1. orthorhombic AgScAu2Si2 (Amm2): PBEsol mean atomic volume 16.9 Å3/atom
2. Ta2CoNi3 (R-3m): HSE06 mean atomic volume 12.5 Å3/atom
3. trigonal B4P3Sb (P3m1): WC mean atomic volume 13.3 Å3/atom
4. orthorhombic TaSi7C2Ge6 (Imm2): HSE06 mean atomic volume 18.7 Å3/atom
5. tetragonal nickel monosilicide (I41/amd): r2SCAN mean atomic volume 11.0 Å3/atom [experiment: NiSi (Pnma): volume 12.10 Å³/atom (diffraction)]
6. tetragonal CoNi2Ga (P4/mmm), -1% uniaxial strain along [001]: MACE-MPA-0 (machine-learned potential) mean atomic volume 11.5 Å3/atom
7. rhombohedral Ge3Si7 (R3m), +0.75% biaxial strain in the (0001) plane: HSE06 mean atomic volume 21.1 Å3/atom
8. triclinic SiGe3S8 (P1): rVV10 mean atomic volume 24.2 Å3/atom
9. Ge2AsPSe2 (P-1): vdW-DF3-opt1 mean atomic volume 23.6 Å3/atom
10. tetragonal BaCuSn3 (I4mm), +0.5% biaxial strain in the (100) plane: BEEF-vdW mean atomic volume 28.4 Å3/atom
11. hexagonal Ca2Cu2AsSb (P-6m2), +2.4% biaxial strain in the (10-10) plane: PBEsol mean atomic volume 21.7 Å3/atom
12. rhombohedral SrLa2TiO6 (R-3): r2SCAN mean atomic volume 14.7 Å3/atom
13. ScIn2AlN4 (Cmmm), -2% uniaxial strain along [001]: PET-MAD-S 1.6 (machine-learned potential) mean atomic volume 11.1 Å3/atom
14. monoclinic TaAu5 (C2/m), at 3 GPa: PET-OMAD-S (machine-learned potential) mean atomic volume 16.8 Å3/atom
15. cubic Rb2SCl6 (Fm-3m): r2SCAN+D4 mean atomic volume 26.7 Å3/atom
16. CaCo2Si2N (I4/mmm): PBEsol mean atomic volume 13.4 Å3/atom